Computed values

formula & space group & system & theory & remark & result & expt. \\
\hline
Li$_3$LaBi$_2$ & P$\bar{3}$m1, no. 164 & - & HSE06 & - & cell volume per atom 24 Å³ per atom & volume 24.06 Å³/atom (200 K, diffraction) \\
PdSnSe$_2$ & R$\bar{3}$m, no. 166 & - & r2SCAN+rVV10 & - & formation energy from the elements -0.3 eV atom⁻¹ & - \\
Cd4Te3Se & P-43m & - & strained cells' levels (r2SCAN, without spin-orbit coupling) & - & electron deformation potential 4.5 eV & - \\
Ti$_5$O$_2$ & C2/c, no. 15 & - & r2SCAN & - & formation energy from the elements -1.7 eV atom⁻¹ & - \\
θ-tantalum nitride & P$\bar{6}$m2, no. 187 & - & HSE06, intrinsic part, bands filled at 300 K & - & spin Hall conductivity σ$_{SH}$ from the HSE06 hybrid functional -159 ħ/e S/cm; HSE06 spin Hall conductivity with spin polarization parallel to the spin current 250 ħ/e S/cm & - \\
thallium tantalum selenide & I$\bar{4}$3m, no. 217 & - & HSEsol & - & cell volume per atom 30 Å³ per atom & - \\
SrAl2O4 & C2 & - & HSE06 & - & calculated band gap 6.0 eV & SrAl2O4 (P21): band gap 6.5 eV \\
HfMn$_2$Ga$_5$ & I4/mmm, no. 139 & - & r2SCAN & - & shear modulus of elasticity 68 GPa; Young's modulus 167 GPa & - \\
RbCu$_3$O$_2$ & P$\bar{3}$m1, no. 164 & - & r2SCAN & - & net magnetization 0.0 Bohr magnetons per atom & - \\
Ba7Ir6O19 & C2/m & - & LDA & - & 58.4 nm reflectivity calculated with time-dependent DFT 17.5 %; 30.4 nm reflectivity calculated with time-dependent DFT 1.61 %; TDDFT absorption depth at 58.4 nm 4.7 nm; TDDFT absorption depth at 30.4 nm 18.1 nm & - \\
AgZn$_3$GaS$_5$ & P1, no. 1 & - & HSE06 & - & maximum directional lattice thermal conductivity κ$_{lat}$ at room temperature (BTE with HSE06 force constants) 6.00 W/m-K & - \\
wurtzite-stannite CZTS & - & - & r2SCAN & - & lattice contribution to the thermal conductivity at room temperature, maximized over direction (Boltzmann equation, r2SCAN functional) 9.47 W/m-K & - \\
Bi3Cu2Sb3O14 & R-3m & - & r2SCAN+rVV10 & the magnetic order is undecided & maximum magnetic moment on an individual atom 0.78 Bohr magnetons; magnetisation μ$_{0M}$ 0.08 T; abs((N_↑ − N_↓)/(N_↑ + N_↓)) at E$_F$ 100 %; E(lowest non-FM order) − E(FM) 2 meV per magnetic atom & - \\
Ca$_3$Ge$_2$P$_4$ & P2$_1$/c, no. 14 & - & r2SCAN+rVV10 & - & cell volume per atom 22 Å³ per atom & volume 22.60 Å³/atom (diffraction) \\
Nd6IrO12 & R-3 & (0001) surface & r2SCAN & 4f levels left out & ionization potential (IP) 5.4 eV & - \\
Fe$_3$Al$_8$ & C2/c, no. 15 & (310) surface & r2SCAN+rVV10 & - & electron work function 4.2 eV & - \\
Ca2NiTeO6 & P21/c & - & Boltzmann equation in r2SCAN+U & - & κ$_C$/(κ$_P$ + κ$_C$) at room temperature (r2SCAN+U phonon BTE) 8.23 %; average phonon linewidth-to-frequency ratio at room temperature from the Boltzmann transport equation with r2SCAN+U 1.89 % & - \\
LiAu3Sn4 & P63mc & - & r2SCAN, intrinsic part, bands filled at 300 K & two meshes differ by 58 & unconventional spin Hall conductivity (r²SCAN, spin polarisation along the spin flow) 89 ħ/e S/cm & - \\
KNa2Sb & Fm-3m & - & r2SCAN+rVV10 & - & shear modulus of elasticity 16 GPa; Young's modulus 39 GPa & - \\
AgTa$_2$Te$_4$ & Pm, no. 6 & - & r2SCAN & - & mass density 8.85 g/cm^3; energy relative to the most stable decomposition products 21 meV per atom; atomization energy per atom 4.32 eV atom⁻¹; DOS at the Fermi level 0.40 per eV per atom & - \\
Hf$_2$O(AsO$_4$)$_2$ & C2/m, no. 12 & - & Boltzmann equation in the hybrid HSE06 & - & HSE06 BTE fraction of phonon thermal conductivity arising from intermode tunneling at room temperature 7.32 %; κ$_L$,max/κ$_L$,min at room temperature (HSE06, BTE) 2.29; phonon thermal conductivity κ$_{ph}$ in the direction where it is lowest, from the Boltzmann equation with HSE06 at room temperature 3.20 W/m-K; mean ratio of phonon linewidth to phonon frequency at room temperature from the Boltzmann equation with HSE06 force constants 2.15 %; κ$_l$,avg (HSE06, T = 300 K) 5.26 W/m-K & - \\
Cu2ZnSnTe2Se2 & C2 & - & Boltzmann equation in r2SCAN+rVV10 & - & r2SCAN BTE coherent share of κ$_{lat}$ at room temperature 1.49 %; mean fractional phonon linewidth ⟨Γ/ω⟩ at room temperature from vdW-corrected r²SCAN 1.9 % & - \\
Ni7PdSi8 & P-1 & (001) surface, no spin & r2SCAN & - & γ$_{surf}$ 1.8 J/m2 & - \\
Ge(TeO$_3$)$_2$ & P2$_1$/c, no. 14 & temperature: 300, mass of: Te, mass: 32.0 & Boltzmann equation in r2SCAN, with Te's mass set to 32 & - & r2SCAN Boltzmann-transport lattice thermal conductivity κ$_{lat}$ at room temperature, averaged over x, y and z, with the mass of one element artificially changed 8.68 W/m-K; maximum directional κ$_L$ at room temperature from the r2SCAN phonon Boltzmann transport equation with one element's mass modified 12.23 W/m-K; r2SCAN BTE phonon thermal conductivity κ$_{ph}$ in the direction of poorest heat conduction at room temperature, with one element assigned a different mass 5.83 W/m-K; κ$_L$,max/κ$_L$,min at room temperature (r²SCAN, BTE, mass of one element modified) 2.10; κ$_{lat}$ (avg., isotopically pure, 300 K, r2SCAN-BTE, mass of one element modified) 8.76 W/m-K; mean fractional linewidth ⟨Γ/ω⟩ at room temperature from the phonon BTE (r2SCAN, one element assigned a different mass) 1.20 % & - \\
MnSeO3 & Pnma & - & r2SCAN+U & - & formation energy from the elements -1.4 eV atom⁻¹ & MnSeO3 (amorphous): formation enthalpy -165.9 kcal/mol, or -1.439 eV/atom (298 K, solution calorimetry) \\
Sr$_4$Cu$_2$O$_7$ & Cmmm, no. 65 & (110) surface & r2SCAN+rVV10 & may be polar & γ$_{surf}$ 1.3 J/m2 & - \\
Sc$_6$BeTe$_2$ & P$\bar{6}$2m, no. 189 & - & r2SCAN+rVV10 & - & formation energy from the elements -0.7 eV atom⁻¹ & - \\
Ta$_2$Ge & I4/mcm, no. 140 & - & r2SCAN+rVV10 & - & bulk elastic modulus 219 GPa & - \\
Zr5N6 & C2/m & - & r2SCAN & - & TDDFT absorption depth at 30.4 nm 6.8 nm; TDDFT absorption depth at 58.4 nm 8.5 nm; 30.4 nm reflectivity calculated with time-dependent DFT 7.34 %; 58.4 nm reflectivity calculated with time-dependent DFT 16.3 % & - \\
GaCr$_4$S$_8$ & F$\bar{4}$3m, no. 216 & - & r2SCAN & - & cell volume per atom 19 Å³ per atom & - \\
Mg$_2$HfO$_4$ & C2/m, no. 12 & - & r2SCAN & - & cell volume per atom 13 Å³ per atom & - \\
Nd$_2$CoPtO$_6$ & P2$_1$/c, no. 14 & temperature: 300, grain: 50, mass of: Nd, mass: 45.0 & Boltzmann equation in r2SCAN+U, with Nd's mass set to 45 & - & mean fractional linewidth ⟨Γ/ω⟩ at room temperature from the phonon BTE (r2SCAN+U, one element assigned a different mass) 1.75 %; off-diagonal fraction of the phonon thermal conductivity at room temperature in an r2SCAN+U BTE calculation with the mass of one atomic species changed 8.21 %; τ$_{4ph}$⁻¹/τ$_{tot}$⁻¹ of heat-carrying modes (300 K, BTE, r²SCAN+U, modified mass for one element) 4.8 %; mean free path above which phonons carry half of the heat at room temperature (Boltzmann transport equation, r²SCAN+U, altered mass for one element) 22.8 nm & - \\